With PET-OMat-S (machine-learned potential), we obtain for trigonal Zr2WMo3N6 (zirconium tungsten molybdenum nitride) (P3m1, No. 156) (remark: without LO-TO splitting) a highest optical phonon frequency at Γ of 834 1/cm.
With DFT-PBE, we obtain for orthorhombic intermetallic ReNi2Zn (Pmmm, No. 47) (remark: without LO-TO splitting) a highest optical phonon frequency at Γ of 244 1/cm.
With MACE-MPA-0 (machine-learned potential), we obtain for Co3NiFe4 (Im-3m) (remark: without LO-TO splitting) a highest optical phonon frequency at Γ of 268 1/cm.
With DFT-PBE, we obtain for rhombohedral In4Al4P4Sb3As (R3m, No. 160) (remark: without LO-TO splitting) a highest optical phonon frequency at Γ of 405 1/cm.
Calculations on SnSi3 (P-4m2) (+2.25% uniaxial strain along [110]) with DFT-r2SCAN (remark: without LO-TO splitting) yield a highest optical phonon frequency at Γ of 450 1/cm.
With PET-MAD-S 1.6 (machine-learned potential), we obtain for trigonal Sb3Ga3N4As2 (P3m1, No. 156) (remark: without LO-TO splitting) a highest optical phonon frequency at Γ of 559 1/cm.
With PET-OMat-S (machine-learned potential), we obtain for wurtzite BP (P63mc, No. 186) (remark: without LO-TO splitting) a highest optical phonon frequency at Γ of 799 1/cm. In experiments on BP (zinc blende, F-43m), the highest zone-centre phonon is 794 cm⁻¹ (300 K, Raman scattering).
Calculations on marcasite-type RuSb2 ((100) in-plane biaxial strain of -1.5%) with PET-OMat-S (machine-learned potential) (remark: without LO-TO splitting) yield a highest optical phonon frequency at Γ of 240 1/cm.
With MACE-MPA-0 (machine-learned potential), we obtain for orthorhombic Ti4CN3 (Pmmm, No. 47) (remark: without LO-TO splitting) a highest optical phonon frequency at Γ of 668 1/cm.
With DFT-r2SCAN, we obtain for Pb2SnTiO6 (Pmm2) (remark: without LO-TO splitting) a highest optical phonon frequency at Γ of 722 1/cm.
Calculations on rhombohedral PbCdI4 (lead cadmium iodide) (R-3m, No. 166) with DFT (LDA) (remark: without LO-TO splitting) yield a highest optical phonon frequency at Γ of 144 1/cm.
With rigid-ion Morse (force field), we obtain for alpha-Al2O3 (R-3c) (remark: without LO-TO splitting) a highest optical phonon frequency at Γ of 926 1/cm. Experimentally, it has a highest zone-centre phonon of 751 cm⁻¹ (corundum, ceramic, Raman backscattering).